Within MACE-MPA-0 (machine-learned potential), Al3In2N5 [R-3m] is found to have a polycrystalline shear modulus in the Voigt-Reuss-Hill approximation of 129.9 GPa, a Young's modulus E in the Hill approximation of 327.1 GPa, a second-order elastic constant C11 of 413.5 GPa, a second-order elastic constant C12 of 159.6 GPa, a second-order elastic constant C13 of 100.5 GPa and a second-order elastic constant C33 of 485.2 GPa. Within DFT (PBE), α-cristobalite SiO2 [P41212] (-1% uniaxial strain along [001]) is found to have a cell volume per atom of 15 A^3/atom. Measurements on unstrained SiO2 (P41212) find a volume of 14.36 Å³/atom (301 K, diffraction). Within MACE-MPA-0 (machine-learned potential), In2Al3As3Sb2 [R3m] is found to have a lowest Γ-point phonon frequency excluding acoustic modes (imaginary reported as negative) of 27.13 cm⁻¹. MgSnO₂ [Pmm2, #25] was studied in rev-vdW-DF2, where its cell volume per atom equals 17 A^3/atom. PbCuOF [P4/nmm, #129] was studied in DFT (PBE), where its a-axis lattice constant equals 3.882 Å, its lattice parameter c equals 7.836 Å, its density equals 8.599 g cm⁻³ and its avg. NN distance rNN equals 2.337 Å. Within DFT (LDA), Ca₃AsBr₃ [Pm-3m, #221] is found to have an incompressibility of 42 GPa. Within MACE-MPA-0 (machine-learned potential), CrFeNi2 [P4mm] is found to have a second-order elastic constant C44 of 128.5 GPa, a νH of 0.310, a polycrystalline longitudinal sound velocity of 5.987 km/s, a vt (polycrystal) of 3.139 km/s and an elastic Debye temperature θD of 466.1 K. DyScTe2 [R-3m] was studied in SevenNet-0 (machine-learned potential), where its cell volume per atom equals 27 A^3/atom. MoSSe [P-6m2] (P-6m2 order with 35% unlike pairs) was studied in DFT (LDA) (remark: doubtful: it includes the strain energy of another functional's geometry), where its ΔHf equals -0.9 eV per atom. Within DFT (PBEsol), Li2TaNbO6 [R3] (+1.2% uniaxial strain along [11-20]) is found to have an orientationally averaged effective hole mass (harmonic average) of 2.071 m_e, a total energy per atom referenced to zero strain of 0.729 meV per atom and a uniaxial stress (tension positive) of 2.240 GPa. YPb₂Ge₂ [P-3m1, #164] was studied in revPBE, where its cell volume per atom equals 30 A^3/atom. Within DFT (LDA), Hf₃S₄Se₂ [P-3m1, #164] ((0001)-plane biaxial strain: +2%) is found to have a calculated Eg^dir of 0.864 eV. AgAl [P-6m2, #187] (uniaxial strain ε = +2.4% along [0001]) was studied in DFT (PBE), where its lowest Γ-point phonon frequency excluding acoustic modes (imaginary reported as negative) equals 114.8 cm⁻¹. Within rev-vdW-DF2, FeNiSSe [Pmm2, #25] ((001)-plane biaxial strain: +2%) is found to have a first-shell Fe bond distance (max.) of 2.655 Å and an out-of-plane strain normal to (001) of -1.980 %. Within DFT (PBEsol), ordered Na₀.₅Li₀.₅WO₂ [C2/m, #12] (uniaxial strain ε = +4.5% along [010]) is found to have a N(E) within ~0.2 eV of EF of 0.165 states/eV per atom and a uniaxial stress (tension positive) of 14.09 GPa. Within DFT (LDA), ordered In₀.₅Ga₀.₅N [P3m1, #156] (biaxially strained by +1.5% in the (0001) plane, cell otherwise fixed) is found to have a total energy per atom referenced to zero strain of 6.415 meV per atom and an average in-plane normal stress (+ tensile, − compressive) of 5.338 GPa. Within SevenNet-l3i5 (machine-learned potential), IrCo₂ [P-3m1, #164] ((0001)-plane biaxial strain: +0.8%) is found to have a total energy per atom referenced to zero strain of 2.992 meV per atom and an average in-plane normal stress (+ tensile, − compressive) of 4.647 GPa. Within DFT (PBEsol), Mo6TlTe8 [R-3] is found to have a cell volume per atom of 25 A^3/atom. rhombohedral BaTiO₃ ((10-10)-plane biaxial strain: +1.6%) was studied in rigid-ion Morse (force field) (remark: doubtful), where its cell volume per atom equals 13 A^3/atom. In experiments on unstrained BaTiO3 (R3m), the volume is 12.84 Å³/atom (diffraction). Within DFT (r2SCAN), ordered In₀.₅Al₀.₅Sb [P3m1, #156] (uniaxial strain ε = +1.5% along [11-20]) (remark: without LO-TO splitting) is found to have a highest optical phonon frequency at Γ of 309 cm⁻¹. Within EAM (force field), ZrTaCu₂ [P4mm, #99] (at a pressure of 2 GPa) is found to have a cell volume per atom of 15 A^3/atom. Within DFT (r2SCAN), Au₂CuInSn₄ [P2/m, #10] is found to have a cell volume per atom of 23 A^3/atom. TaWSe2Te2 [P-6m2] was studied in DFT (LDA), where its calculated band gap equals 0.0 eV. ordered Ga₀.₅Al₀.₅As [P3m1, #156] ((0001)-plane biaxial strain: +2%) was studied in GFN1-xTB (tight binding), where its cell volume per atom equals 23 A^3/atom.